Compound & Space group & System & experiment & Method & Result \\
\hline
WTi$_{2}$B$_{2}$C$_{2}$ & R$\bar{3}$m & - & - & r2SCAN meta-GGA & E$_{f}$ -0.72 eV atom⁻¹ \\
SnBi$_{12}$O$_{20}$ & I23 & wavelength: 248, thickness: 2000, diameter: 50, bias: 3, gap: HSE06, bands: hse06 & - & HSE06, with r2SCAN's spin-orbit correction & calculated photodiode band gap 3.33 eV \\
K3CuO2 & Pnnm & - & - & r2SCAN+U & density 2.90 g/cm^3; decomposition energy ΔE$_{d}$ (compound minus competing phases) 28 meV/atom \\
SnHgF$_{6}$ & R$\bar{3}$ & - & - & r2SCAN meta-GGA & cell volume per atom 15.2 Å³/atom \\
In$_{2}$CuSe$_{3}$Cl & Cm & - & - & HSE06+D3 & calculated energy band gap 1.30 eV \\
AlGaMgO$_{4}$ & Imma & - & - & r2SCAN meta-GGA & density 4.51 g/cm^3; decomposition energy ΔE$_{d}$ (compound minus competing phases) 21 meV/atom; crystal binding energy relative to isolated atoms 5.61 eV atom⁻¹ \\
In$_{2}$CuLiTe$_{4}$ & I$\bar{4}$ & bands: hse06, direction: fastest, kelvin: 300, field: 100, length: 50 & - & ensemble Monte Carlo (on r2SCAN's valleys corrected by HSE06) & electron peak velocity v$_{peak}$ 0.96 10⁷ cm/s; field strength at which the electron drift velocity rises to 90% of its maximum 9.0 kV/cm; electron velocity roll-off from the peak field E$_{p}$ to 2E_p 15 %; electron drift velocity v$_{d}$ at E = 100 kV/cm 0.49 10⁷ cm/s; average electron energy at 100 kV/cm 0.437 eV; transient electron drift velocity averaged over the initial 50 nm at 100 kV/cm 1.85 10⁷ cm/s \\
WMoTeSe3 & Pmn21 & - & - & HSE06 hybrid DFT & calculated direct gap E$_{g}$^dir 1.47 eV \\
inverse spinel In$_{2}$MgO$_{4}$ & P4$_{1}$22 & wavelength: 266, thickness: 1200, diameter: 40, bias: 3, gap: HSE06, bands: semilocal & - & AMSET (on r2SCAN's bands) & electron mobility in the photodiode 232.3 cm2/V·s; photodiode hole mobility μ$_{h}$ 6.7 cm2/V·s \\
Ni2(PO4)F & C2/c & - & - & r2SCAN+U & E$_{f}$ -2.05 eV atom⁻¹ \\
InS & Pnnm & - & volume 23.29 Å³/atom (diffraction) & r2SCAN meta-GGA & cell volume per atom 27.4 Å³/atom \\
ZrBiYPbO$_{6}$ & R3 & - & - & HSE06 with spin-orbit coupling & HSE06 lowest direct band gap minus fundamental band gap, both including spin–orbit coupling 0.06 eV; ΔE$_{valley}$ (VBM, HSE06) 10 meV; Rashba-like share of the spin pattern at the bottom of the conduction band (HSE06 hybrid functional) 49 % \\
arsenopyrite-type OsAsS & - & temperature: 300 & - & HSE06 hybrid DFT & lattice thermal conductivity (LTC) along the highest-LTC direction, HSE06-BTE, 300 K 55.49 W/(m K); HSE06-BTE average κ$_{lat}$ at 300 K with no isotope scattering 49.28 W/(m K); fractional four-phonon scattering rate Γ$_{4}$/Γ$_{tot}$ of heat-carrying phonons at 300 K from the HSE06 Boltzmann transport equation (BTE) 1.4 %; MFP below which phonons contribute 50% of κ$_{lat}$ at 300 K (HSE06, BTE) 172.3 nm; a-axis lattice thermal conductivity at 300 K (BTE, HSE06) 47.06 W/(m K); phononic thermal conductivity κ$_{ph}$ parallel to the crystallographic b axis at 300 K from the BTE at the HSE06 level 43.00 W/(m K) \\
ordered Cd$_{0.5}$Zn$_{0.5}$S & R3m & - & - & HSE06+D3 & E$_{f}$ -0.82 eV atom⁻¹ \\
HfCs$_{2}$Ge$_{2}$O$_{6}$ & R$\bar{3}$m & - & - & r2SCAN+rVV10 & calculated energy band gap 4.04 eV \\
Bi$_{2}$O$_{4}$F & C2/c & - & - & r2SCAN+rVV10, from the optical spectrum & plasma frequency of the conduction electrons 2.49 eV \\